First-principles data

tetragonal strontium carbide (space group I4/mmm, no. 139), under biaxial strain of -3% in the (001) plane | HSE06 | lattice constant a 3.988 Å | lattice constant c 6.833 Å | density 3.413 g/cm³ | mean distance to the nearest neighbour 1.764 Å | shortest distance from C to its first shell of neighbours 1.251 Å | longest distance from C to its first shell of neighbours 1.251 Å; vs lab value: unstrained SrC2 (I4/mmm): a = 4.11 Å; unstrained SrC2 (tetragonal, I4/mmm): density 3.2 g/cm³
Fe3InSn2 (space group P6/mmm, no. 191) | PBEsol (remark: not the ground state) | lattice constant a 5.233 Å | lattice constant c 4.336 Å | density 8.395 g/cm³ | mean distance to the nearest neighbour 2.625 Å
MgZn5Se6 (space group P3m1, no. 156) | r2SCAN | lattice constant a 4.030 Å | lattice constant c 19.90 Å | density 4.895 g/cm³ | mean distance to the nearest neighbour 2.463 Å
BaNbNO2 (space group P4mm) | HSE06 | lattice constant a 4.024 Å | lattice constant c 4.500 Å | density 6.296 g/cm³ | mean distance to the nearest neighbour 2.089 Å
K3Na6As2P (space group Immm), -1.5% biaxial strain in the (010) plane | HSE06 | lattice constant a 5.095 Å | lattice constant b 7.396 Å | lattice constant c 15.27 Å | density 2.517 g/cm³ | mean distance to the nearest neighbour 3.122 Å | shortest distance from K to its first shell of neighbours 3.129 Å
SO3 (space group P21/c) | r2SCAN+D3(BJ) (remark: doubtful) | lattice constant a 6.101 Å | lattice constant c 8.943 Å; vs lab value: a = 6.2, b = 4.06, c = 9.31 Å (X-ray diffraction, on the paper's own axes)
AgHgPS4 (space group Pc, no. 7) | r2SCAN | lattice constant a 6.319 Å | lattice constant b 6.487 Å | lattice constant c 9.835 Å | density 4.968 g/cm³ | mean distance to the nearest neighbour 2.202 Å | β of the conventional cell 129.2 °
Ag4TeSe5 (space group I4/m) | PBEsol | lattice constant a 8.712 Å | lattice constant c 5.500 Å | density 7.589 g/cm³ | mean distance to the nearest neighbour 2.714 Å
Ga2AlP3 (space group I-4m2, no. 119) | r2SCAN | lattice constant a 3.860 Å | lattice constant c 16.36 Å | density 3.535 g/cm³ | mean distance to the nearest neighbour 2.362 Å | shortest distance from Al to its first shell of neighbours 2.362 Å | longest distance from Al to its first shell of neighbours 2.362 Å
Cd3ZnS2Se2 (space group P3m1, no. 156) | r2SCAN | lattice constant a 4.157 Å | lattice constant c 13.66 Å | density 5.073 g/cm³ | mean distance to the nearest neighbour 2.516 Å
Ta2Ru (space group P-3m1) | r2SCAN | lattice constant a 4.521 Å | lattice constant c 5.529 Å | density 15.71 g/cm³ | mean distance to the nearest neighbour 2.737 Å
K2PdO2 (space group Cmc21) | r2SCAN | lattice constant a 3.134 Å | lattice constant b 11.04 Å | lattice constant c 9.541 Å | density 4.358 g/cm³ | mean distance to the nearest neighbour 2.284 Å; vs lab value: K2PdO2 (Immm): density 4.44 g/cm³ (X-ray density, X-ray diffraction)
ordered In0.25Al0.75Sb (space group P-43m, no. 215) | r2SCAN | lattice constant a 6.272 Å | density 4.595 g/cm³ | mean distance to the nearest neighbour 2.702 Å | shortest distance from In to its first shell of neighbours 2.805 Å | longest distance from In to its first shell of neighbours 2.805 Å
La3AuGa2 (space group P4/mmm, no. 123) | r2SCAN | lattice constant a 3.700 Å | lattice constant c 11.78 Å | density 7.758 g/cm³ | mean distance to the nearest neighbour 3.259 Å | shortest distance from Ga to its first shell of neighbours 3.247 Å | longest distance from Ga to its first shell of neighbours 3.296 Å
ordered Ga0.5Al0.5P (space group I-42d, no. 122), under biaxial strain of +3% in the (001) plane | r2SCAN | lattice constant a 5.625 Å | lattice constant c 10.62 Å | density 3.137 g/cm³ | mean distance to the nearest neighbour 2.391 Å | shortest distance from Al to its first shell of neighbours 2.391 Å | longest distance from Al to its first shell of neighbours 2.391 Å
ScGa2AlN4 (space group Cmmm, no. 65), under biaxial strain of +2% in the (010) plane | r2SCAN | lattice constant a 6.149 Å | lattice constant b 8.334 Å | lattice constant c 3.082 Å | density 5.623 g/cm³ | mean distance to the nearest neighbour 2.059 Å | shortest distance from Ga to its first shell of neighbours 2.085 Å